First-principles data

Experimentally, MgO2 (Pa-3) has an optical gap of 4.41 eV (nanostructure, UV-Vis absorption). According to hybrid DFT (HSE06), Mo substituting for Mg in MgO2 (Pa-3) (1 in 16) has a computed widest DOS gap near the Fermi level EF of 3.038 eV and a computed energy separation between the highest filled and lowest empty states of 2.264 eV.

At the DFT-PBEsol level, NaLi2Sc6Nb3N12 (Fmm2) shows a transverse wave speed cT in a polycrystalline solid of 4.898 km s⁻¹ and an elastic-constant Debye temperature TD of 728.1 K.

At the optB88-vdW level, the Sc3Pt2Ga3(10-10) surface (#189) (slab thickness = 12.2 Å) shows a N(E) within ~0.2 eV of EF of 0.548 states/eV per atom.

At the DFT (LDA) level, the SrPdAgSi2(100) surface (#119) (slab thickness = 8.7 Å) shows a WF of 4.02 eV.